At the SevenNet-l3i5 (machine-learned potential) level, InHfMgC in P-6m2, hexagonal shows a C44 of 16.77 GPa, a Poisson's ratio (Voigt–Reuss–Hill average) of 0.307, a longitudinal sound velocity vl (polycrystalline) of 3.912 km/s, a transverse elastic wave velocity in the polycrystal of 2.064 km/s and a Debye temperature from elastic constants of 261.1 K. According to PET-OMAD-S+D3(BJ) (machine-learned potential), Al2SeS in R3m, rhombohedral has a C44 of 14.82 GPa. At the PET-OMat-S (machine-learned potential) level, Al2InNP2 in I-4m2, tetragonal shows a C44 of 51.85 GPa. According to PET-MAD-S 1.6 (machine-learned potential), Na2HCl in R-3m, rhombohedral has a C44 of 14.98 GPa, a Poisson's ratio (Voigt–Reuss–Hill average) of 0.244, a longitudinal sound velocity vl (polycrystalline) of 4.697 km/s, a transverse elastic wave velocity in the polycrystal of 2.734 km/s and a Debye temperature from elastic constants of 341.4 K. At the MACE-MPA-0 (machine-learned potential) level, Ti4CN3 in P-3m1 shows a C44 of 121.6 GPa. At the GGA-PBE level, cubic cerium dioxide shows a C44 of 44.79 GPa, a Poisson's ratio (Voigt–Reuss–Hill average) of 0.330, a longitudinal sound velocity vl (polycrystalline) of 6.111 km/s, a transverse elastic wave velocity in the polycrystal of 3.078 km/s and a Debye temperature from elastic constants of 429.5 K. Experimentally, CeO2 (Fm-3m) has a C44 of 60 GPa (Brillouin scattering), a Poisson's ratio of 0.311 (cubic), a longitudinal speed of sound of 6.357 km/s (cubic fluorite, ceramic, ultrasonic time of flight in Paris-Edinburgh press), a transverse speed of sound of 3.39 km/s (cubic fluorite, ceramic, ultrasonic time of flight in Paris-Edinburgh press) and a Debye temperature of 455 K (polycrystal, calorimetric, T^3 term of the heat capacity below 10 K). At the PBE+D3 level, wurtzite beryllium selenide in P63mc, hexagonal (remark: doubtful) shows a C44 of 42.24 GPa. According to GGA-PBE, B1 lanthanum monotelluride has a C44 of 8.35 GPa and a Poisson's ratio (Voigt–Reuss–Hill average) of 0.328. According to PET-OMat-S (machine-learned potential), CrCoO3 in R32, rhombohedral has a C44 of 143.8 GPa, a Poisson's ratio (Voigt–Reuss–Hill average) of 0.256, a longitudinal sound velocity vl (polycrystalline) of 8.011 km/s, a transverse elastic wave velocity in the polycrystal of 4.588 km/s and a Debye temperature from elastic constants of 718.3 K. According to r²SCAN, rock-salt zirconium nitride has a C44 of 124.4 GPa, a Poisson's ratio (Voigt–Reuss–Hill average) of 0.252, a longitudinal sound velocity vl (polycrystalline) of 8.097 km/s, a transverse elastic wave velocity in the polycrystal of 4.665 km/s and a Debye temperature from elastic constants of 672.4 K. When it is measured, the C44 is 138 GPa (295 K, neutron scattering), the Poisson's ratio is 0.25 and the Debye temperature is 515 K (B1, calorimetric, computed per mole of metal atoms, not per mole of all atoms, low-temperature specific heat). According to PET-OMAD-S+D3(BJ) (machine-learned potential), In2PAs in P-4m2, tetragonal has a C44 of 37.79 GPa, a Poisson's ratio (Voigt–Reuss–Hill average) of 0.311, a hardness (Vickers, empirical estimate) of 4.200 GPa, a longitudinal sound velocity vl (polycrystalline) of 4.346 km/s, a transverse elastic wave velocity in the polycrystal of 2.278 km/s and a Debye temperature from elastic constants of 256.1 K. At the PET-OMat-S (machine-learned potential) level, VLi2S2 in P-4m2, tetragonal shows a C44 of 13.69 GPa, a Poisson's ratio (Voigt–Reuss–Hill average) of 0.309, a longitudinal sound velocity vl (polycrystalline) of 4.869 km/s, a transverse elastic wave velocity in the polycrystal of 2.559 km/s and a Debye temperature from elastic constants of 322.9 K. According to PET-MAD-S 1.6 (machine-learned potential), Mg3SSe2 in P-3m1, trigonal has a C44 of 47.32 GPa, a Poisson's ratio (Voigt–Reuss–Hill average) of 0.219, a longitudinal sound velocity vl (polycrystalline) of 6.003 km/s, a transverse elastic wave velocity in the polycrystal of 3.599 km/s and a Debye temperature from elastic constants of 440.0 K. At the GGA-PBEsol level, beta-tin nitride shows a C44 of 33.73 GPa, a Poisson's ratio (Voigt–Reuss–Hill average) of 0.375, a hardness (Vickers, empirical estimate) of 4.731 GPa, a longitudinal sound velocity vl (polycrystalline) of 5.155 km/s, a transverse elastic wave velocity in the polycrystal of 2.305 km/s and a Debye temperature from elastic constants of 303.6 K. Measurements on Sn3N4 (Fd-3m) find a Vickers hardness of 11 GPa (load 1 N). At the MACE-MPA-0 (machine-learned potential) level, VWO4 in P-421m, tetragonal (remark: doubtful: it relaxed to a cell whose proportions differ from the given one's by over 8%) shows a C44 of 75.05 GPa, a Poisson's ratio (Voigt–Reuss–Hill average) of 0.321, a longitudinal sound velocity vl (polycrystalline) of 6.279 km/s, a transverse elastic wave velocity in the polycrystal of 3.224 km/s and a Debye temperature from elastic constants of 475.8 K. At the r²SCAN level, double perovskite cesium silver antimony bromide shows a C44 of 8.67 GPa, a Poisson's ratio (Voigt–Reuss–Hill average) of 0.324, a longitudinal sound velocity vl (polycrystalline) of 2.924 km/s, a transverse elastic wave velocity in the polycrystal of 1.491 km/s and a Debye temperature from elastic constants of 151.4 K. According to SevenNet-l3i5 (machine-learned potential), Mg2SrN2 in P4mm, tetragonal has a C44 of 1.96 GPa and a Poisson's ratio (Voigt–Reuss–Hill average) of 0.366. At the PET-OMat-S (machine-learned potential) level, GaScYN3 in P3m1, trigonal shows a C44 of 60.77 GPa. At the PBE+D3(BJ) level, SnSSe in P3m1, trigonal (in the unit cell of GeSSe) shows a C44 of 16.99 GPa. According to SevenNet-0 (machine-learned potential), AlScN2 in P3m1, trigonal has a C44 of 55.59 GPa, a Poisson's ratio (Voigt–Reuss–Hill average) of 0.328, a longitudinal sound velocity vl (polycrystalline) of 8.441 km/s, a transverse elastic wave velocity in the polycrystal of 4.272 km/s and a Debye temperature from elastic constants of 613.9 K. According to GGA-PBE, SiSn in P63mc, hexagonal has a C44 of 30.07 GPa, a Poisson's ratio (Voigt–Reuss–Hill average) of 0.227, a hardness (Vickers, empirical estimate) of 5.618 GPa, a longitudinal sound velocity vl (polycrystalline) of 4.907 km/s, a transverse elastic wave velocity in the polycrystal of 2.917 km/s and a Debye temperature from elastic constants of 317.1 K. At the PET-OMAD-S (machine-learned potential) level, ZnCdSe2 in P-4m2, tetragonal shows a C44 of 29.15 GPa, a Poisson's ratio (Voigt–Reuss–Hill average) of 0.332, a longitudinal sound velocity vl (polycrystalline) of 3.898 km/s, a transverse elastic wave velocity in the polycrystal of 1.956 km/s and a Debye temperature from elastic constants of 223.0 K. At the MACE-MPA-0 (machine-learned potential) level, In3AlSbN3 in R3m, rhombohedral shows a C44 of 34.75 GPa. At the MACE-MPA-0 (machine-learned potential) level, Nb2TaCrN4 in R-3m, rhombohedral shows a C44 of 115.5 GPa.